{"compound": "tetragonal zircon bismuth vanadate", "space_group": "I4_1/amd, tetragonal", "method": "r²SCAN", "elastic stiffness coefficient c13 [GPa]": 90.59, "elastic stiffness coefficient c33 [GPa]": 286.1, "elastic stiffness coefficient c44 [GPa]": 37.01, "ν_H": 0.363, "polycrystalline longitudinal sound velocity [km/s]": 5.306, "v_t (polycrystal) [km/s]": 2.458}
{"compound": "RePd6Au2", "space_group": "C2/m", "method": "r2SCAN-L", "power reflection coefficient at 589 nm [%]": 68.65, "index of refraction n for 589 nm light": 2.861, "589 nm extinction coefficient": 4.648, "index of refraction n for 193 nm light": 1.060, "193 nm extinction coefficient": 1.657}
{"compound": "In3AlSbP2As", "space_group": "Ima2, orthorhombic", "system": "+2% biaxial strain in the (001) plane, other dimensions held", "method": "r²SCAN", "E(ε) − E(0) [meV/atom]": 8.831, "direction-averaged in-plane stress σ_ip (positive for tension) [GPa]": 2.519}
{"compound": "YbLa2O4I", "space_group": "P4/mmm, tetragonal", "system": "+1% biaxial strain in the (001) plane", "method": "HSE", "remark": "4f levels left out", "theoretical lowest direct bandgap [eV]": 3.936, "E(ε) − E(0) [meV/atom]": 2.530, "direction-averaged in-plane stress σ_ip (positive for tension) [GPa]": 1.976}
{"compound": "HgCl2 (mercuric chloride)", "space_group": "Cmc2_1, orthorhombic", "method": "r2SCAN+D3(BJ)", "remark": "doubtful", "electron band mass [m₀]": 0.53}
{"compound": "Ga2Al4AsSb5", "space_group": "Pmm2, orthorhombic", "method": "r²SCAN", "polycrystalline longitudinal sound velocity [km/s]": 4.776, "v_t (polycrystal) [km/s]": 2.764, "Debye temperature from elastic constants [K]": 300.0}
{"compound": "Fe5Co2Pt", "space_group": "I-4m2", "method": "MACE-MPA-0 (machine-learned potential)", "remark": "doubtful: the cells may differ in a second way, such as a distortion that only some of them made, so their differences needn't come from the stated change", "formation enthalpy [eV per atom]": -0.04}
{"compound": "InAl5NAs5", "space_group": "P3m1", "method": "GFN1-xTB (tight binding)", "volume [Å³ per atom]": 20.6}
{"compound": "HfIrSi5", "space_group": "P4/mmm, tetragonal", "method": "r2SCAN+D3(BJ)+SOC", "formation enthalpy [eV per atom]": -0.03}
{"compound": "AgSb2Cl12", "space_group": "P-1, triclinic", "method": "r2SCAN+D3(BJ)", "density [g/cm3]": 3.319, "average nearest-neighbor distance ⟨d_NN⟩ [Å]": 2.393, "lattice parameter a [Å]": 6.279, "unit-cell parameter b [Å]": 6.611, "c-axis length [Å]": 10.79, "first-shell ⟨d⟩ at the Cl site [Å]": 2.431}
{"compound": "Ta3W2Mo3", "space_group": "Immm, orthorhombic", "method": "GGA-PBEsol", "density of states N(E) averaged over approximately E_F ± 0.2 eV [states/eV per atom]": 0.457}
{"compound": "Ca3CrO6", "space_group": "R3, rhombohedral", "method": "r²SCAN", "volume [Å³ per atom]": 12.6}
{"compound": "SiO2 (silica)", "space_group": "P2_1, monoclinic", "method": "DD-RSH-CAM", "theoretical lowest direct bandgap [eV]": 10.80, "experiment": "SiO2 (P42/mnm): optical gap = 8.75 eV (single crystal, 290 K, optical absorption threshold)"}
{"compound": "Pt (platinum)", "space_group": "R-3m, rhombohedral", "method": "CHGNet 0.3.0 (machine-learned potential)", "volume [Å³ per atom]": 15.7, "experiment": "Pt (Fm-3m): volume = 15.09 Å³/atom (diffraction)"}
{"compound": "DyRbSe2", "space_group": "R-3m, rhombohedral", "method": "HISS", "maximum site-projected spin moment [μB]": 4.853}
{"compound": "Cd3Zn2STe4", "space_group": "Cm", "method": "LDA", "remark": "doubtful: it includes the strain energy of another functional's geometry", "formation enthalpy [eV per atom]": -0.43}